Benchmark for K2CuNbS4 (Fddd)

Volume: calculated: LAK 26.69 Å³/atom; DFT (PBEsol) 25.49 Å³/atom; DFT-LDA 23.77 Å³/atom; PBE0 27.2 Å³/atom; revPBE 29.64 Å³/atom; PET-MAD-S 1.6 (machine-learned potential) 26.48 Å³/atom; HSE06 hybrid DFT 27.26 Å³/atom; r2SCAN+D3 25.47 Å³/atom; r2SCAN meta-GGA 26.53 Å³/atom; AM05 26.75 Å³/atom; vdW-DF-cx 25.53 Å³/atom; revPBE+D3 24.82 Å³/atom; r2SCANh 26.49 Å³/atom; DFT (PBE) 27.5 Å³/atom | measured: 26.50 Å³/atom (diffraction)